With HSE06+D3, we obtain for rhombohedral ZnMnTe$_{2}$ (R3m) a theoretical electronic band gap of 2.35 eV. Experimentally, ZnMnTe2 (alloy, F-43m) has an optical gap of 2.0 eV (UV-vis-NIR absorption edge).
With HSE, we obtain for wolframite-type scandium tantalate a theoretical direct band gap of 5.84 eV.
With r2SCANh, we obtain for monoclinic Sr$_{16}$Sn$_{7}$TeO$_{32}$ (P2/m) a theoretical band gap including spin-orbit coupling of 2.47 eV, a mass density of 5.70 g/cc and a decomposition energy ΔE$_{d}$ (compound minus competing phases) of 46 meV/atom.
With HSE, we obtain for orthorhombic Ba$_{3}$SnO$_{4}$ (Pmn2$_{1}$) a theoretical electronic band gap of 2.89 eV.
Calculations on triclinic TlIn$_{7}$Te$_{8}$Se$_{4}$ (P1) with r²SCAN yield an E$_{f}$ of -0.48 eV atom⁻¹.
Calculations on tetragonal Ga$_{16}$CON$_{14}$ (P$\bar{4}$m2) with r2SCANh yield a V/N of 11.4 A^3/atom.
With r²SCAN, we obtain for cubic indium(III) nitride (F$\bar{4}$3m) a mass density of 6.85 g/cc, a decomposition energy ΔE$_{d}$ (compound minus competing phases) of 13 meV/atom and an atomisation energy per atom of 3.68 eV atom⁻¹. In the lab, InN (F-43m) shows a density of 6.97 g/cm³ (cubic, X-ray). In the lab, InN (P63mc) shows a cohesive energy of 3.86 eV per atom (heats of formation).
With r²SCAN, we obtain for tetragonal zinc hydride (I$\bar{4}$2d) a V/N of 12.0 A^3/atom.
Calculations on a (010)-oriented surface of orthorhombic Rh$_{3}$SbTe$_{2}$ (Cmcm) with r²SCAN (remark: on the second side of (010), nearest to Rh) yield a H$_{2}$ dissociation barrier starting from the gas-phase molecule at the r2SCAN level of 0.17 eV.
With GGA-PBEsol, we obtain for a (111)-oriented surface of orthorhombic Ti$_{5}$Ge$_{4}$ (Pnma) a work function Φ of 4.30 eV.
With r²SCAN, we obtain for a (210)-oriented surface of cubic Co$_{3}$GaB (Pm$\bar{3}$m) a specific surface energy of 1.67 J/m2.
Calculations on a (10$\bar{1}$4)-oriented surface of rhombohedral UHfC$_{2}$ (R$\bar{3}$m) with r²SCAN yield a work function Φ of 2.63 eV.
Calculations on LiNd3CuHf(SO4)4(TeO3)4 (P1) with harmonic phonons (r2SCAN+U, with PBEsol+U's Born charges) yield a lowest optical phonon frequency at Γ from r2SCAN+U (negative if imaginary) of 62 cm^-1, a highest Γ-point phonon frequency without LO-TO splitting (r2SCAN+U) of 1214 cm^-1, a lowest phonon frequency at cell-doubling wave vectors (r2SCAN+U, negative if imaginary) of 30 cm^-1, a wavenumber of the largest imaginary mode at the r²SCAN+U level (written as negative, 0 if absent) of 0 cm^-1, a maximum phonon frequency (r2SCAN+U) of 1263 cm^-1 and a r²SCAN+U mean phonon frequency ⟨ω⟩ of 426 cm^-1.
Calculations on orthorhombic Ba$_{2}$AgTaO$_{5}$ (Cmcm) with r²SCAN yield a magnetization M of 0.00 μB/atom.
Calculations on tetragonal LaThPd$_{2}$As$_{2}$O$_{2}$ (P4mm) with r²SCAN yield an E$_{f}$ of -2.12 eV atom⁻¹.
With r²SCAN, we obtain for cubic Nb$_{15}$MoCo$_{16}$Ge$_{12}$Si$_{4}$ (I$\bar{4}$3m) a shear modulus μ of 110 GPa and a Young modulus of 278 GPa.
With r²SCAN, we obtain for orthorhombic Zr$_{6}$Fe$_{6}$Si$_{2}$P$_{4}$H (Amm2) (nonmagnetic calculation) an E$_{f}$ of -0.77 eV atom⁻¹.
With r2SCAN+rVV10, we obtain for orthorhombic BaCu$_{2}$O$_{4}$ (Pnma) an E$_{f}$ of -1.44 eV atom⁻¹.
With r²SCAN, we obtain for hexagonal Rh$_{6}$GeAs$_{3}$ (P$\bar{6}$m2) a V/N of 16.3 A^3/atom.
Calculations on rhombohedral tripotassium tetracyanocuprate (R3c) with r2SCAN+rVV10 yield an E$_{f}$ of -0.34 eV atom⁻¹.
Calculations on rhombohedral AgBi$_{2}$Te$_{4}$ (R$\bar{3}$m) with LDA yield a mass density of 8.39 g/cc, a decomposition energy ΔE$_{d}$ (compound minus competing phases) of 28 meV/atom and a density of states at the Fermi level of 0.69 per eV per atom.
With r²SCAN, we obtain for tetragonal Ni$_{5}$GaAs (P4/mmm) an E$_{f}$ of -0.28 eV atom⁻¹.
With r²SCAN, we obtain for rhombohedral ScAl$_{7}$O$_{12}$ (R3) a bulk modulus K of 243 GPa.
With r2SCAN+rVV10, we obtain for pyrochlore lutetium pyrogermanate a magnetization M of 0.00 μB/atom.